Computed values

Gd-doped m-Hf$_{0.5}$Zr$_{0.5}$O$_{2}$ (P21/c), 6.25 cat% Gd, with 1.56% compensating O vacancies, clamped to the polar phase's (001) plane at +3% biaxial strain, in its own lowest orientation, one quasi-random Hf15Zr15Gd2O63 cell by r2SCAN+rVV10 (remark: not checked against measurements) -> mean static k value at fixed strain 18.7, clamped static ε$_{⊥}$ with the long axis and the twofold axis in-plane 20.4, tr(ε$_{∞}$)/3 4.64, lowest eigenvalue of the clamped static dielectric tensor 16.3, intermediate principal static dielectric constant (strain-clamped) 19.5, ε$_{max}$^S (static, largest principal value) 20.4
MoO$_{2}$Cl$_{2}$ adsorbed on the bare a-InGaZnO$_{4}$ surface (a = amorphous), coverage 0.86 per nm², intact by ωB97M-V//r2SCAN+rVV10 (remark: not checked against measurements; partly dissociated, with a bond stretched by over 18%; one small patch, and a learned potential made the glass; at best metastable, as a reacted form is lower in r2SCAN+rVV10) -> E$_{ads}$ (negative for stable adsorption) -3.11 eV
L12 MgAg$_{3}$ in Pm-3m by r2SCAN meta-GGA -> a-axis lattice constant 4.119 Å; vs experimental value: a = 4.109 Å (diffraction)
InF3(01-12), ligand transfer F* + AlCl(CH3)2 → Cl* + AlF(CH3)2, which hands Cl to a top In atom (originally bonded to 6 F), 1.17 nm² cell by r2SCAN+rVV10 (remark: this method missed its lab check on barriers; a higher saddle may lie on the way; a lower path may exist; the barrier may be largely the molecule's release from another site; the saddle may be that of another motion) -> activation energy from the adsorbed state 0.82 eV, E$_{TS}$ − E$_{separated}$ reactants -1.33 eV
amorphous Ga2O3, O atom (bonded to 3 Ga; 3.32 Å from the defect) at an O vacancy holding one H (charge -1; as H on metal; the missing O was bonded to 3 Ga; nearest metals Ga at 1.5 Å, Ga at 1.7 Å, Ga at 2.2 Å, Ga at 2.9 Å and Ga at 3.4 Å) by r2SCAN meta-GGA (remark: such values missed their lab check; a learned potential made the glass; metals trap two of the electrons, and in HSE06 such forms are almost never as stable as charge +1; includes a lasting rearrangement of the glass) -> ¹⁷O C_Q 5.75 MHz, η (EFG) 0.47
gaseous NbO(OMe)2, name: dimethoxooxoniobium by ωB97X-D3(BJ) -> Nb partial atomic charge (Hirshfeld) 0.84 e, Hirshfeld partial charge on the terminal oxygen bound to the central niobium -0.45 e, charge on each OCH3 ligand (Hirshfeld) -0.20 e, Hirshfeld ρ$_{s}$(Nb) 0.96, Hirshfeld atomic spin population of the lone oxygen atom on the central niobium 0.01, spin population per OMe ligand (Hirshfeld) 0.01
adsorbate-free InP(001) in the 2×4 mixed-dimer structure, reaction Sb(CH3)3(g) → Sb(CH3)2* + CH3* (dissociative adsorption; Sb(CH3)2 goes to the In atom and CH3 to the P atom) at the two atoms of one dimer (bare In and bare P), 2.77 nm² cell by HSE06-D3(BJ)//r2SCAN+rVV10 (remark: not checked against measurements) -> adsorption energy prior to reaction, negative for binding -0.99 eV, energy change on going from the separated reactants to the product -1.37 eV
Te-substituted GaAs (F-43m, As-site dopant fraction 6.25%, dopant concentration 1.4×10²¹ cm⁻³), periodic array of neutral dopants, at the undoped r2SCAN lattice, no spin-orbit coupling by HSE06 on r2SCAN geometries (remark: this method missed its lab check; the sampled k-points may miss some valleys) -> E$_{F}$ − E$_{VBM}$ 2.148 eV, increase in the optical gap ΔE$_{g}$,opt 0.904 eV, electron conductivity effective mass 0.236 m0, unscreened Drude plasma energy 2.83 eV